According to r2SCAN meta-GGA, K2RuSbO6 [P23] has a volume of 15 Å³ per atom.
At the r2SCAN meta-GGA level, Sn4Zn2Mn6Mg [Amm2] shows a volume of 18 Å³ per atom.
According to r2SCAN meta-GGA, CuMn3Li2P3 [Pmmn] has a volume of 16 Å³ per atom.
According to r2SCAN meta-GGA, TlZnGaO4 [R3m] has a volume of 12 Å³ per atom.
According to r2SCAN meta-GGA, ZnCa3N4 [P4/nmm] has a volume of 15 Å³ per atom.
At the r2SCAN meta-GGA level, AlRuO4 [I41md] shows a volume of 10 Å³ per atom.
At the r2SCAN meta-GGA level, La2Ni12Si5 [R-3m] (no spin) shows a volume of 13 Å³ per atom.
According to r2SCAN+rVV10, Nd3CNCl2 [R3m] has a volume of 22 Å³ per atom.
When FeSb2 (Pnnm) is measured, the volume is 20.32 Å³/atom (diffraction). At the r2SCAN meta-GGA level, FeSb2 [I4/mcm] shows a volume of 21 Å³ per atom.
At the r2SCAN meta-GGA level, rhombohedral Laves phase GaRh3Sm2 shows a volume of 18 Å³ per atom.
At the r2SCAN+rVV10 level, BaCsSb [Pnma] shows a volume of 47 Å³ per atom.
At the r2SCAN meta-GGA level, TaZrN3 [R3c] shows a volume of 12 Å³ per atom.
At the r2SCAN meta-GGA level, Sn2Ta5Si [I4/mcm] shows a volume of 18 Å³ per atom.
According to r2SCAN meta-GGA, Fe4ScYB4 [P4/mmm] has a volume of 11 Å³ per atom.
At the r2SCANh level, ScLaSe3 [Pnma] shows a volume of 26 Å³ per atom.
According to r2SCAN+rVV10, KNaY2Se4 [R-3m] has a volume of 27 Å³ per atom.
According to r2SCAN meta-GGA, AlLuO3 [Imma] has a volume of 10 Å³ per atom.
At the r2SCAN meta-GGA level, WMn4N5 [I-4] shows a volume of 12 Å³ per atom.
At the r2SCAN meta-GGA level, BaCo2Ga2 [I4/mmm] shows a volume of 21 Å³ per atom.
At the r2SCAN meta-GGA level, Fe2YH4 [I41/a] shows a volume of 9 Å³ per atom.
According to GGA-PBEsol, ZnCo3H [P4/mmm] has a volume of 9 Å³ per atom.
At the r2SCAN meta-GGA level, AlFeTh [I41md] shows a volume of 22 Å³ per atom.
Experimentally, YCs3F6 (I4/mmm) has a volume of 23.21 Å³/atom (diffraction). At the r2SCAN meta-GGA level, YCs3F6 [Fm-3m] shows a volume of 24 Å³ per atom.
According to r2SCAN meta-GGA, TcKOF3 [Cmcm] has a volume of 15 Å³ per atom.